Computed values

Experiment gives La2O3 (P-3m1) a band gap of 5.5 eV (optical edge). At the HSEsol level, hexagonal lanthanum sesquioxide (P3̄m1, No. 164) shows a calculated Eg of 5.30 eV. According to PBEsol, orthorhombic Fe-Ni compound Fe₄Ni₃ (Immm, No. 71) has a unit-cell parameter a of 2.477 Å, a unit-cell parameter b of 3.497 Å, a lattice constant c of 17.54 Å, a ρ of 8.730 g cm⁻³, an average distance from each atom to its closest neighbor of 2.471 Å and a minimum first-shell distance around Ni of 2.471 Å. At the r2SCAN level, rhombohedral rubidium lithium bismuth oxide RbLiBi₂O₆ (R3, No. 146) (remark: doubtful: it includes the strain energy of another functional's geometry) shows a ΔHf of -1.20 eV/atom. At the PET-OMat-S (machine-learned potential) level, monoclinic iron cobalt nickel boride FeCo₂NiB₂ (Cm, No. 8) (remark: without LO-TO splitting) shows an ω_max(Γ) of 517 cm^-1. At the PBE level, BaSrMgWO6 (F-43m) shows a calculated Eg of 2.83 eV. At the PBEsol level, monoclinic GeC₃O₈ (C2, No. 5) (+3% uniaxial strain parallel to [100]) shows an atomic volume of 9.0 Å^3/atom. According to r2SCAN+D3(BJ), trigonal Sn₂S₃Se (P3m1, No. 156) (at a pressure of 1.5 GPa) has a unit-cell parameter a of 3.597 Å, a lattice constant c of 12.05 Å, a ρ of 5.072 g cm⁻³, an average distance from each atom to its closest neighbor of 2.629 Å and an average distance from the Sn site to its 6 nearest neighbors of 2.638 Å. According to LDA, tetragonal lead niobium zirconium oxide Pb₂NbZrO₆ (P4/mmm, No. 123) has a DOS near EF (about ±0.2 eV) of 0.373 states/eV per atom. At the HSE06@PBE level, rhombohedral strontium cadmium oxide SrCdO₂ (R3̄m, No. 166) (in the unit cell of SrCaO₂) shows a calculated minimum direct band gap of 3.788 eV. At the PET-MAD-S 1.6 (machine-learned potential) level, orthorhombic HfSiO₄ (hafnium(IV) silicate) (Cmmm, No. 65) (-2.4% biaxial strain parallel to (100)) shows a strain energy of 20.96 meV/atom and a direction-averaged in-plane stress σip (positive for tension) of -14.37 GPa. At the PBE level, trigonal Te (P3121) (-0.75% uniaxial strain along [11-20]) shows a lowest optical phonon frequency at Γ (imaginary shown as negative) of 78.58 cm^-1. According to PET-MAD-S 1.6 (machine-learned potential), monoclinic gallium scandium aluminum nitride Ga₄ScAlN₆ (Cm, No. 8) (-3.6% uniaxial strain parallel to [001]) has an atomic volume of 11.5 Å^3/atom. According to PBEsol, MnCo (P4/mmm) (on the lattice of MnPd) has a DOS near EF (about ±0.4 eV) of 1.573 states/eV per atom, a spin polarisation of the electronic states near the Fermi level of -50.70 % and a largest atomic spin magnetic moment of 3.284 Bohr magnetons. As measured, Ga (Cmce) at ambient pressure has a band gap of 0 eV (a metal, no gap). At the LDA level, orthorhombic Ga (elemental gallium) (Cmce, No. 64) (at a pressure of 8 GPa) shows a calculated Eg of 0.00 eV. At the PBE level, monoclinic indium aluminum phosphide InAl₅P₆ (Cm, No. 8) shows a calculated Eg of 1.46 eV. According to WC, Ta3WTiC5 (Imm2) has a DOS near EF (about ±0.2 eV) of 0.342 states/eV per atom. At the PBE+U level, tetragonal rubidium gadolinium niobium oxide RbGdNb₂O₇ (P4/mmm, No. 123) shows a largest atomic spin magnetic moment of 6.840 Bohr magnetons. According to LDA, trigonal ScGe₂GaTe₅ (P3m1, No. 156) has a DOS near EF (about ±0.2 eV) of 0.370 states/eV per atom. In experiments on NbN (Fm-3m), the C44 is 117 GPa (295 K, neutron scattering), the Poisson's ratio is 0.26 (sound velocity) and the Debye temperature is 363 K (calorimetric, heat capacity). In experiments on NbN (hexagonal epsilon-NbN, P63/mmc), the longitudinal speed of sound is 8.77 km/s (ceramic, 300 K, ultrasonic interferometry) and the transverse speed of sound is 4.91 km/s (ceramic, 300 K, ultrasonic interferometry). At the PBEsol level, δ-niobium(III) nitride shows an elastic constant C44 of 91.19 GPa, a VRH Poisson's ratio of 0.306, a polycrystalline longitudinal sound velocity of 7.950 km/s, a polycrystalline transverse sound velocity of 4.200 km/s and an elastic Debye temperature θD of 638.5 K. In the lab, Fe3Sn (P63/mmc) shows a volume of 13.98 Å³/atom (diffraction). According to PBEsol, Fe3Sn (P63/mmc) (spins alternating (0001) planes) has an atomic volume of 13.0 Å^3/atom. According to PBE, tetragonal strontium titanium trioxide (I4/mcm, No. 140) has a ΔE relative to P63/mmc of -38.41 meV/atom. At the PET-OMat-S (machine-learned potential) level, trigonal lutetium manganese antimonide LuMn₂Sb₂ (P3̄m1, No. 164) shows a lowest optical phonon frequency at Γ (imaginary shown as negative) of 59.13 cm^-1. At the r2SCAN level, an ultrathin sheet of GeGa₂Te₄ (remark: doubtful) shows a DOS near EF (about ±0.2 eV) of 0.183 states/eV per atom. According to PBE, monoclinic titanium tungsten molybdenum silicide Ti₂WMoSi₄ (Pm, No. 6) (+3% biaxial strain parallel to (001)) has a DOS near EF (about ±0.2 eV) of 0.444 states/eV per atom, a strain energy of 23.49 meV/atom and a direction-averaged in-plane stress σip (positive for tension) of 8.655 GPa. According to LDA, rhombohedral cadmium mercury sulfide CdHgS₂ (R3m, No. 160) (remark: doubtful: it includes the strain energy of another functional's geometry) has a ΔHf of -0.28 eV/atom. According to AM05, rhombohedral Ga₂CS (R3m, No. 160) (+2% strain along the [0001] axis, no transverse cell relaxation) has a strain energy of 2.308 meV/atom and a uniaxial stress σ (positive in tension) of 2.061 GPa. According to PBEsol, Sc2O2Se (I4/mmm) has an elastic constant C33 of 183.6 GPa and an elastic constant C44 of 9.06 GPa. According to HSE06, monoclinic Mg₂GeSnO₆ (Cc, No. 9) (+1% biaxial strain parallel to (100)) has a calculated Eg of 3.82 eV. At the LDA level, rhombohedral lead aluminum zirconium oxide PbAl₂ZrO₆ (R32, No. 155) shows an electron effective mass m* of 1.27 m₀. At the MACE-MPA-0 (machine-learned potential) level, hexagonal In₂SSe₂ (P6̄m2, No. 187) shows an atomic volume of 27.1 Å^3/atom. At the PBEsol level, Ba2ZrTiO6 (P4/mmm) (at 16 GPa) shows a mh* (harmonic average over directions) of 1.167 m₀. According to r2SCAN, tetragonal barium palladium antimonide BaPd₂Sb₂ (P4/mmm, No. 123) (+2% (001) biaxial strain, out-of-plane dimension fixed) (remark: without LO-TO splitting) has an ω_max(Γ) of 170 cm^-1.